Simulation summary

[MACE-MPA-0 (machine-learned potential)] Pt₇LuCa₂P₃ (space group I4̄m2, No. 119): stiffness matrix element C44 = 34.22 GPa, Poisson's ratio (Hill) = 0.364, longitudinal wave speed cL in a polycrystal = 3.900 km/s, polycrystalline shear wave velocity = 1.806 km/s, ΘD (elastic) = 232.8 K
[r2SCANh] Gd3NbO7 (space group C2221): total magnetic moment per atom = 1.91 μ_B/atom
[CHGNet 0.3.0 (machine-learned potential)] HfTi2Cu4Si4 (space group Imm2): mean atomic volume = 14.0 Å3/atom
[PBEsol] Pt₆TiMg (space group P4/mmm, No. 123): mean atomic volume = 14.8 Å3/atom
[HSE06+D3] 4H-SnS₂ (space group P6₃mc, No. 186): mean atomic volume = 23.4 Å3/atom
[PBEsol] Cd₄MgSTe₄ (space group I4̄m2, No. 119): ΘD (elastic) = 170.7 K
[r2SCAN+rVV10] AlGaPd₂Co₂Re₂ (space group P4̄m2, No. 115): mean atomic volume = 13.5 Å3/atom
[EV93] C₄H₁₀N₂O₄ (space group P2₁2₁2₁, No. 19): calculated energy gap = 4.82 eV [experiment: optical gap = 5.1 eV (single crystal, UV-vis absorbance and diffuse reflectance edge)]
[HSE06] BiSF (space group P4/nmm, No. 129): calculated energy gap = 2.39 eV
[MACE-MPA-0 (machine-learned potential)] tetragonal RhTi: mean atomic volume = 14.9 Å3/atom [experiment: volume = 14.95 Å³/atom (diffraction)]
[PBEsol+U+SOC] Ni₂SiO₄ (space group Fd3̄m, No. 227): total magnetic moment per atom = 0.57 μ_B/atom
[r²SCAN] Hg7Al (space group Fm-3m), on the lattice of Au7Al (remark: doubtful): electronic density of states near the Fermi level (within about 0.2 eV) = 0.247 states/eV per atom
[PBEsol] NaCrTe2 (space group P-3m1): B0 = 40 GPa
[PBEsol] HgCd₅S₃Te₃ (space group Cm, No. 8) (remark: doubtful: the gap is so narrow that the bands may be inverted): electron effective mass = 0.05 m_e
[r²SCAN] SnV₂BaO₆ (space group P4/mmm, No. 123): total magnetic moment per atom = 0.20 μ_B/atom
[optPBE-vdW] ZnPd₂Au₅ (space group I4/mmm, No. 139): electronic density of states near the Fermi level (within about 0.2 eV) = 0.366 states/eV per atom
[MACE-MPA-0 (machine-learned potential)] ThSi2-type BaGe2 (space group I41/amd): B0 = 47 GPa
[HSE06] AuUCsTe₃ (space group Cmcm, No. 63), +1.2% biaxial strain parallel to (010) (remark: doubtful): calculated energy gap = 1.14 eV
[PBEsol+DMFT] Pb₃SnMn₂ (space group Fmm2, No. 42), +2.4% biaxial strain parallel to (001): calculated energy gap = 0.00 eV
[HSE06] ZrHfSc₆Mg₄ (space group I4/mmm, No. 139), +1% biaxial strain parallel to (001): calculated energy gap = 0.00 eV
[r²SCAN] FeCN₂ (space group P6₃/mmc, No. 194) (remark: not the ground state): total magnetic moment per atom = 1.00 μ_B/atom
[MS1] Al₅GaP₅Sb (space group P3m1, No. 156): mean atomic volume = 22.0 Å3/atom
[PBEsol] FeBeSi (space group I4mm, No. 107): mean atomic volume = 9.6 Å3/atom
[MS-PBEl] Hg₆Pd (space group R3̄m, No. 166), cell parameters taken from PdAu₆: electronic density of states near the Fermi level (within about 0.2 eV) = 0.349 states/eV per atom